With HSE06 defect energies with mass action, we obtain for Nb-doped MoS2 (10^19.3 cm⁻³) grown at 700 °C with an anion share of 0.3 (remark: an upper limit) a log10 of the compensating charge concentration in cm⁻³ of 12.

With r2SCAN+rVV10, we obtain for AcNiSi (space group P4/nmm) an enthalpy of formation of -0.62 eV/atom.

With an independent-particle absorption spectrum (r2SCAN, shifted to HSE06's gap), we obtain for rhombohedral LaAlO3 (gap: HSE06, wavelength: 589, thickness: 500) an Abbe value of 45.8.

With DFT-PBE, we obtain for the (1 1 2) facet of NbPt2 (space group Immm) a work function Φ of 4.47 eV.

With DFT-PBEsol, we obtain for defect chalcopyrite CdGa2S4 (space group I-4) a net spin moment of 0.00 μB per atom.

With DFT (r2SCAN), we obtain for BeB10C4 (space group C2) a net spin moment of 0.00 μB per atom.

Calculations on Ca3PCl3 (space group Pm-3m) with r2SCAN+rVV10 yield a mean atomic volume of 25.8 A^3/atom. In the lab, it shows a volume of 26.22 Å³/atom (diffraction).

Calculations on zinc-doped GaAs with a dopant concentration of 10^19.2 cm⁻³, annealed at 550 °C after growth at 720 °C, an anion share of 0.75 and a hydrogen partial pressure of 10^−1 bar with VASP (PBEsol) yield a log10 of the free hole concentration p in cm⁻³ of 19.20, an E_A − E_V of 0.0212 eV, a log10 of the compensating charge concentration in cm⁻³ of 14.67 and a supersaturation Δμ of -0.718 eV.

With DFT (r2SCAN), we obtain for ThUSi (space group P21/m) an enthalpy of formation of -0.43 eV/atom.

Calculations on the Ba-doped Ga24In12N36 layer with a thickness of 30 nm with VASP (PBE+U) yield a defect level above the VBM of 0.9872 eV, an E_b (electron capture) of 0.228 eV, a log10 of the trap-assisted (SRH) recombination lifetime of -7.19 s and an IQE at an injection current density of 1000 A cm⁻² of 58.8 %.

Calculations on Li2ZrPtSb2 (space group P-4m2) with r2SCAN+rVV10 yield a net spin moment of 0.00 μB per atom.

With hybrid DFT (HSE06), we obtain for PtTh2N2 (space group P-3m1) a theoretical lowest direct bandgap of 1.15 eV.

With DFT (r2SCAN), we obtain for the (001) surface of Ba3Ta2O7 (space group I4/mmm) a surface energy of 0.44 J/m².

Calculations on Nb2TeSe2O13 (space group C2) with HSE06+D3 yield a net spin moment of 0.00 μB per atom.

With DFT (r2SCAN), we obtain for Pd3Tl (space group Fm-3m) a net spin moment of 0.00 μB per atom.

Calculations on FeB-type GdCu with DFT (r2SCAN) yield an enthalpy of formation of -0.18 eV/atom.

Calculations on boron-doped 4H-SiC with a doping concentration of 10^17.5 cm⁻³, grown at 1400 °C, an anion share of 0.9 and a hydrogen pressure of 10^−1 bar with VASP (PBEsol with hybrid band edges) (remark: hydrogen from H2 or its compound with the anion, whichever gives it the lower chemical potential) yield a log10 of the free hole concentration p in cm⁻³ of 15.54, a log10 of the compensating charge concentration in cm⁻³ of 13.37 and a supersaturation Δμ of -0.319 eV.

With DFT (r2SCAN), we obtain for the (0001) facet of CaThCu2Si2 (space group P-3m1) a work function Φ of 1.79 eV.

Calculations on PbB2TeO6 (space group R-3) with r2SCAN+rVV10 yield an enthalpy of formation of -1.83 eV/atom.

Calculations on Rb2PtI4Cl2 (space group I4/mmm) with hybrid DFT (HSE06) yield a net spin moment of 0.00 μB per atom.

Calculations on Na3NO4 (space group R3c) with DFT (r2SCAN) yield an enthalpy of formation of -1.11 eV/atom.

With r2SCAN+U, we obtain for LaCoO3 (space group C2/c) an enthalpy of formation of -2.54 eV/atom. In experiments on LaCoO3 (R-3c), the formation enthalpy is -1232 kJ/mol, or -2.554 eV/atom (powder, 298.15 K, acid solution calorimetry).

Calculations on Te3I (space group R-3m) with rev-vdW-DF2 yield a net spin moment of 0.00 μB per atom.

With VASP (PBEsol with hybrid band edges), we obtain for Be-doped GaAs (10^18.8 cm⁻³) grown at 800 °C with an anion share of 0.6 (remark: in holes, at the solubility limit) a log10 of the maximum achievable doping in cm⁻³ of 20.07.